| compound | symmetry | case | method | calculated min. direct gap [eV] | measured |
|---|---|---|---|---|---|
| trigonal ordered Ge₀.₅Sn₀.₅O₂ | P3̄m1 | external pressure of 2 GPa | PBEsol | 1.443 | - |
| trigonal BaTiS₃ (barium titanium sulfide) | P3m1 | - | PW91 | 0.873 | BaTiS3 (quasi-1D hexagonal, P63cm): band gap = 0.28 eV (optical absorption) |
| orthorhombic GaB₂N₂P | Amm2 | using the AlB₂N₂P cell parameters | mBJ | 1.748 | - |
| monoclinic ordered Mg₀.₂₅Zn₀.₇₅O | Pm | [100]–[001] shear strain: +1.5% | LDA | 1.212 | Mg0.25Zn0.75O (alloy, wurtzite, P63mc): band gap = 3.8 eV (film, 300 K, optical absorption) |